Computed values

We ran PBEsol on SnMg3O4 (space group P-4m2) (remark: without LO-TO splitting) and found that its highest-frequency Γ mode without LO–TO splitting is 597 1/cm. When Ni2Si (dinickel silicide) (space group P-62m, no. 189) is calculated with PBEsol (remark: without LO-TO splitting), the highest-frequency Γ mode without LO–TO splitting is 405 1/cm. When SrPdAuSi2 (space group I-4m2) (-2.4% uniaxial strain along [110]) is calculated with MACE-MPA-0 (machine-learned potential) (remark: without LO-TO splitting), the highest-frequency Γ mode without LO–TO splitting is 315 1/cm. We ran PBEsol on Al4GeSiO10 (space group Amm2, no. 38) (remark: without LO-TO splitting) and found that its highest-frequency Γ mode without LO–TO splitting is 934 1/cm. We ran rev-vdW-DF2 on Pb2SnSe2Te (space group P-3m1, no. 164) ((10-10) biaxial strain, ε = +4.5%) (remark: without LO-TO splitting) and found that its highest-frequency Γ mode without LO–TO splitting is 128 1/cm. When Ti2IrNiCu2Al2 (space group P-4m2) is calculated with PBEsol (remark: without LO-TO splitting), the highest-frequency Γ mode without LO–TO splitting is 341 1/cm. We ran PET-MAD-S 1.6 (machine-learned potential) on MgZrCuZn (space group F-43m) (remark: without LO-TO splitting) and found that its highest-frequency Γ mode without LO–TO splitting is 271 1/cm. We ran LDA on bcc sulfur(VI) fluoride (under an applied pressure of 8 GPa) (remark: without LO-TO splitting) and found that its highest-frequency Γ mode without LO–TO splitting is 913 1/cm. When NaAlAsH (space group P63mc, no. 186) is calculated with PBEsol+D3(BJ)-ATM (remark: without LO-TO splitting), the highest-frequency Γ mode without LO–TO splitting is 1638 1/cm. We ran PET-MAD-S 1.6 (machine-learned potential) on Al4AsSbBi2 (space group P2/m) (remark: without LO-TO splitting) and found that its highest-frequency Γ mode without LO–TO splitting is 264 1/cm. Experiment gives InSe (gamma (layered), R3m) at ambient pressure a highest zone-centre phonon of 227 cm⁻¹ (Raman). When γ-indium(II) selenide (under an applied pressure of 1.5 GPa) is calculated with rev-vdW-DF2 (remark: without LO-TO splitting), the highest-frequency Γ mode without LO–TO splitting is 225 1/cm. When LaIrCo2 (space group C2/m, no. 12) is calculated with PBEsol (remark: doubtful: it relaxed to a cell whose proportions differ from the given one's by over 8%; without LO-TO splitting), the highest-frequency Γ mode without LO–TO splitting is 261 1/cm.